PBE run on WSe3 [P-421m] finished: mean atomic volume = 44 Å³ per atom
PET-MAD-S 1.6 (machine-learned potential) run on LiScS2 [P-6m2] finished: mean atomic volume = 21 Å³ per atom
CHGNet 0.3.0+D3(BJ) (machine-learned potential) run on Ga4Al3NAs6 [R3m], at 1.5 GPa finished: mean atomic volume = 20 Å³ per atom
PET-OMAD-S (machine-learned potential) run on Ti4GeSi7 [C2] finished: mean atomic volume = 14 Å³ per atom
LDA run on SiSn [P63mc] (remark: doubtful) finished: mean atomic volume = 27 Å³ per atom
PBEsol run on FePt4Ni3 [P4mm] finished: mean atomic volume = 13 Å³ per atom
MACE-MPA-0 (machine-learned potential) run on zinc-blende GaAs [F-43m], -1.5% biaxial strain in the (001) plane finished: mean atomic volume = 23 Å³ per atom [experiment: unstrained GaAs (F-43m): volume = 22.59 Å³/atom (diffraction)]
PET-OMAD-S (machine-learned potential) run on Li3La [P4/mmm] finished: mean atomic volume = 27 Å³ per atom
r2SCAN run on cubic SnTiO3 [Pm-3m] finished: mean atomic volume = 12 Å³ per atom
PBE run on Li4MoFe3P4 [Amm2], -3% biaxial strain in the (100) plane finished: mean atomic volume = 14 Å³ per atom
GFN1-xTB (tight binding) run on Ga8P7As [F-43m], +0.75% biaxial strain in the (111) plane finished: mean atomic volume = 23 Å³ per atom
PBEsol run on ZrTiSi4 [Amm2], -3.6% biaxial strain in the (100) plane finished: mean atomic volume = 14 Å³ per atom